Calculated properties

According to DFT (PBEsol), Al5 Cu4 Ni3 [Cmm2] has a cell volume per atom of 12.9 Å3/atom.

At the DFT (PBEsol) level, Ag1 Al1 O8 Pt3 [R3m] (-2% biaxial strain in the (0001) plane) shows a cell volume per atom of 11.5 Å3/atom.

According to MACE-MPA-0 (machine-learned potential), Al2 La1 Lu1 O6 [Imm2] (-1% biaxial strain in the (100) plane) has a cell volume per atom of 10.5 Å3/atom.

According to PET-OMAD-S (machine-learned potential), MnP-type NiGe (-0.75% biaxial strain in the (001) plane) has a cell volume per atom of 13.0 Å3/atom. In the lab, unstrained NiGe (Pnma) shows a volume of 13.40 Å³/atom (diffraction).

At the CHGNet 0.3.0 (machine-learned potential) level, CaC2-type BaC2 shows a cell volume per atom of 23.7 Å3/atom.

According to PET-MAD-S 1.6 (machine-learned potential), rutile GeO2 [P4_2/mnm] has a cell volume per atom of 9.3 Å3/atom. In experiments on it, the volume is 9.22 Å³/atom (diffraction).

At the MACE-MPA-0 (machine-learned potential) level, WGe2 [I4/mmm] (-1.5% uniaxial strain along [001]) shows a cell volume per atom of 15.3 Å3/atom.

At the PET-OMat-S (machine-learned potential) level, Fe4 Pd1 [I4/mmm] shows a cell volume per atom of 12.6 Å3/atom.

At the PET-OMAD-S+D3(BJ) (machine-learned potential) level, In3Se2S [Cm] shows a cell volume per atom of 26.4 Å3/atom.

At the DFT (PBE) level, chalcopyrite AgAlTe2 (+1.5% biaxial strain in the (001) plane) shows a cell volume per atom of 31.7 Å3/atom. In the lab, unstrained AgAlTe2 (I-42d) shows a volume of 29.31 Å³/atom (diffraction).

At the SevenNet-0 (machine-learned potential) level, Ru2 Ta1 Ti1 [Fm-3m] shows a cell volume per atom of 15.4 Å3/atom.

According to DFT (PBE), Mo1 O6 W1 [Pmma] (+2% biaxial strain in the (100) plane) has a cell volume per atom of 15.0 Å3/atom.

According to DFT (PBEsol), Pb2ZrTiO6 [P4mm] (-2% biaxial strain in the (100) plane) has a cell volume per atom of 13.2 Å3/atom.

At the MACE-MPA-0 (machine-learned potential) level, Ir1 Si8 Ti7 [Pm] (+1% biaxial strain in the (001) plane) shows a cell volume per atom of 14.6 Å3/atom.

At the DFT (PBEsol) level, Ga1 P1 (+1% uniaxial strain along [110]) shows a cell volume per atom of 20.3 Å3/atom. When unstrained Ga1 P1 (F-43m) is measured, the volume is 20.24 Å³/atom (diffraction).

At the PET-OMat-S (machine-learned potential) level, N2 V1 Zr1 [Pmm2] shows a cell volume per atom of 10.5 Å3/atom.

According to DFT (PBE), Cr1 F6 Hg1 Rb2 [Fm-3m] (remark: doubtful) has a cell volume per atom of 20.5 Å3/atom.

At the DFT (PBE) level, Al1 C2 In1 Ti4 [P-6m2] (-1.5% biaxial strain in the (0001) plane) shows a cell volume per atom of 14.2 Å3/atom.

According to DFT (PBEsol), In4 Sr1 [I4/mmm] has a cell volume per atom of 28.5 Å3/atom.

At the DFT (PBEsol) level, chalcopyrite ZnSnP2 [I-42d] (+1.5% uniaxial strain along [001]) shows a cell volume per atom of 22.4 Å3/atom.

According to GFN1-xTB (tight binding), C1 Si7 [Amm2] has a cell volume per atom of 19.1 Å3/atom.

At the PET-OMat-S (machine-learned potential) level, rock-salt CrN [Fm-3m] (remark: not the ground state) shows a cell volume per atom of 8.8 Å3/atom. Experiment gives CrN (Fm-3m) a volume of 8.92 Å³/atom (diffraction).

According to PET-OMat-S (machine-learned potential), As1 Ga2 N1 [P-4m2] has a cell volume per atom of 17.0 Å3/atom.

According to DFT (PBEsol), Pb4 S3 Se1 [Pm] has a cell volume per atom of 26.5 Å3/atom.